DFT results

formula & symmetry & system & functional & volume [A^3/atom] & lab value \\
\hline
cubic aluminum nitride (AlN) & Fm$\bar{3}$m & - & CHGNet 0.3.0 (machine-learned potential) & 8.4 & AlN (P63mc): volume = 10.43 Å³/atom (diffraction) \\
trigonal In4 S1 Se3 & P3m1 & - & PET-OMAD-S+D3(BJ) (machine-learned potential) & 26.8 & - \\
cubic As1 Cl1 Li6 O5 & F$\bar{4}$3m & biaxial ε$_∥$ = +2.25%, (001) plane & rSCAN & 11.7 & - \\
ilmenite-type cadmium metastannate & - & - & PBE & 13.8 & - \\